formula & space group & case & method & remark & result & measured \\
\hline
ZrTa$_{2}$Fe$_{3}$ & P4/mmm & - & HSE06 & - & mean density of states in a window of roughly ±0.2 eV centred on E$_{F}$ 0.547 states/eV per atom; spin polarisation in the vicinity of the Fermi level -7.20 %; maximum local spin moment 2.706 Bohr magnetons & - \\
TaCo$_{3}$ & P6$_{3}$/mmc & - & HSE06 & - & mean density of states in a window of roughly ±0.2 eV centred on E$_{F}$ 0.502 states/eV per atom & - \\
SrMg$_{2}$AgSi & I4mm & - & PBEsol+SOC & - & mean density of states in a window of roughly ±0.2 eV centred on E$_{F}$ 0.406 states/eV per atom & - \\
TaZnAl$_{2}$ & P4/mmm & - & WC & - & mean density of states in a window of roughly ±0.2 eV centred on E$_{F}$ 0.441 states/eV per atom; Fermi velocity averaged over the Fermi surface 6.010 10⁵ m/s; Voigt–Reuss–Hill shear modulus 81.74 GPa; aggregate Young's modulus Y (VRH) 204.7 GPa; relative energy E$_{rel}$ (reference: I4/mmm structure) 18.67 meV per atom; Poisson's ratio (Hill) 0.252 & - \\
CoPd & R$\bar{3}$m & under 9 GPa pressure & vdW-DF2 & - & mean density of states in a window of roughly ±0.2 eV centred on E$_{F}$ 1.036 states/eV per atom; Fermi velocity averaged over the Fermi surface 3.685 10⁵ m/s; spin polarisation in the vicinity of the Fermi level -75.85 %; maximum local spin moment 1.824 Bohr magnetons & Co0.5Pd0.5 (alloy, Fm-3m) at ambient pressure: ordered moment 1.97 μB (for Co, magnetic diffuse neutron scattering) \\
TaNbPt$_{8}$ & Cmmm & - & r²SCAN & doubtful: the average over energy may be far from the value at the Fermi level itself, and can even change the other way & mean density of states in a window of roughly ±0.2 eV centred on E$_{F}$ 1.133 states/eV per atom & - \\
Nb$_{7}$Sn & I4/mmm & (110)-plane biaxial strain: +2.4%, cell clamped out of plane & LDA & - & mean density of states in a window of roughly ±0.2 eV centred on E$_{F}$ 1.272 states/eV per atom & - \\
WReS$_{2}$Se$_{2}$ & P$\bar{6}$m2 & - & rev-vdW-DF2 & - & mean density of states in a window of roughly ±0.2 eV centred on E$_{F}$ 0.477 states/eV per atom & - \\
V5Pd2 & I4/mmm & - & mBEEF & - & mean density of states in a window of roughly ±0.2 eV centred on E$_{F}$ 0.985 states/eV per atom & - \\
IrPt$_{8}$ & I4/mmm & - & PBEsol & - & mean density of states in a window of roughly ±0.2 eV centred on E$_{F}$ 1.759 states/eV per atom & - \\
MoPdNi$_{2}$Ge$_{2}$ & P4mm & [110]–[001] shear strain: +3.6% & r²SCAN & - & mean density of states in a window of roughly ±0.2 eV centred on E$_{F}$ 0.800 states/eV per atom; total energy per atom referenced to zero strain 3.308 meV per atom; τ 2.165 GPa & - \\
TaCo$_{2}$ & Fd$\bar{3}$m & under 12 GPa pressure & r²SCAN & - & mean density of states in a window of roughly ±0.2 eV centred on E$_{F}$ 0.789 states/eV per atom; spin polarisation in the vicinity of the Fermi level 20.97 %; maximum local spin moment 1.439 Bohr magnetons & - \\
TaSn$_{2}$S$_{3}$Se$_{3}$ & P3m1 & - & HSE06+D3(BJ) & - & mean density of states in a window of roughly ±0.2 eV centred on E$_{F}$ 0.185 states/eV per atom & - \\
Ti$_{3}$Mo$_{4}$ & I4/mmm & under 2.5 GPa pressure & LDA & - & mean density of states in a window of roughly ±0.2 eV centred on E$_{F}$ 1.073 states/eV per atom & - \\
Mn$_{2}$FePtPd$_{2}$ & P4mm & - & r²SCAN+rVV10 & not the ground state & mean density of states in a window of roughly ±0.2 eV centred on E$_{F}$ 0.483 states/eV per atom; spin polarisation in the vicinity of the Fermi level -52.20 %; maximum local spin moment 4.106 Bohr magnetons & - \\
InGeP & P63mc & - & MS2 & - & mean density of states in a window of roughly ±0.2 eV centred on E$_{F}$ 0.383 states/eV per atom & - \\
Cu$_{6}$Sn & R$\bar{3}$m & (10$\bar{1}$0)-plane biaxial strain: +2.25%, cell clamped out of plane & SOGGA & - & mean density of states in a window of roughly ±0.2 eV centred on E$_{F}$ 0.304 states/eV per atom; total energy per atom referenced to zero strain 11.64 meV per atom; mean biaxial stress (tension positive) 6.523 GPa & - \\
Co$_{2}$S & Cmcm & [001]–[100] shear strain: +1.5% & rev-vdW-DF2 & - & mean density of states in a window of roughly ±0.2 eV centred on E$_{F}$ 1.036 states/eV per atom; total energy per atom referenced to zero strain 1.161 meV per atom; τ 1.783 GPa & - \\
Pb$_{4}$N$_{2}$BrI & R$\bar{3}$m & - & PBEsol & - & mean density of states in a window of roughly ±0.2 eV centred on E$_{F}$ 0.149 states/eV per atom & - \\
SnTaS$_{2}$Te$_{2}$ & P3m1 & - & vdW-DF2 & doubtful: this method may have relaxed the cell to another structure than the given one & mean density of states in a window of roughly ±0.2 eV centred on E$_{F}$ 0.905 states/eV per atom & - \\
Ti$_{5}$Mo$_{4}$Co & P4/mmm & - & SOGGA & - & mean density of states in a window of roughly ±0.2 eV centred on E$_{F}$ 1.307 states/eV per atom; spin polarisation in the vicinity of the Fermi level -1.79 %; maximum local spin moment 0.484 Bohr magnetons & - \\
RhCuSn$_{3}$ & I4mm & - & PBEsol & - & mean density of states in a window of roughly ±0.2 eV centred on E$_{F}$ 0.583 states/eV per atom & - \\
GeTe$_{3}$ & P2$_{1}$/m & - & SOGGA & - & mean density of states in a window of roughly ±0.2 eV centred on E$_{F}$ 0.551 states/eV per atom & - \\
SrAg$_{2}$Si$_{2}$ & I4/mmm & (001) in-plane biaxial strain of +2% & LDA & - & mean density of states in a window of roughly ±0.2 eV centred on E$_{F}$ 0.323 states/eV per atom & - \\
HfZrCdC & Amm2 & [100]–[010] shear strain: +3.38% & PBEsol & - & mean density of states in a window of roughly ±0.2 eV centred on E$_{F}$ 0.378 states/eV per atom; total energy per atom referenced to zero strain 5.778 meV per atom; τ 3.269 GPa & - \\
Sr$_{2}$Ir & Fm$\bar{3}$m & - & HSE06 & - & mean density of states in a window of roughly ±0.2 eV centred on E$_{F}$ 0.819 states/eV per atom; Fermi velocity averaged over the Fermi surface 3.989 10⁵ m/s & - \\
TiPt$_{8}$ & I4/mmm & -3% uniaxial deformation along [110], cell otherwise fixed & r²SCAN & - & mean density of states in a window of roughly ±0.2 eV centred on E$_{F}$ 0.860 states/eV per atom; total energy per atom referenced to zero strain 16.18 meV per atom; σ (uniaxial, tension positive) -11.71 GPa & - \\
LuC2 & C2/c & on the lattice of GdC2 & HSE12s & - & mean density of states in a window of roughly ±0.2 eV centred on E$_{F}$ 0.246 states/eV per atom & - \\
NbSiSe & P4/nmm & (001) in-plane biaxial strain of -1.6% & rev-vdW-DF2 & - & mean density of states in a window of roughly ±0.2 eV centred on E$_{F}$ 0.447 states/eV per atom; total energy per atom referenced to zero strain 7.924 meV per atom; mean biaxial stress (tension positive) -4.369 GPa & - \\
SnCdSeTe & R3m & - & LDA & - & mean density of states in a window of roughly ±0.2 eV centred on E$_{F}$ 0.141 states/eV per atom & - \\
Pb2NbTaO6 & P4/mmm & at 12 GPa & rVV10 & - & mean density of states in a window of roughly ±0.2 eV centred on E$_{F}$ 0.408 states/eV per atom & - \\
TaTi2S2Se4 & Cm & on the lattice of TaSn2S2Se4 & HSE06+D3(BJ) & - & mean density of states in a window of roughly ±0.2 eV centred on E$_{F}$ 0.149 states/eV per atom; spin polarisation in the vicinity of the Fermi level 99.96 %; maximum local spin moment 0.422 Bohr magnetons & - \\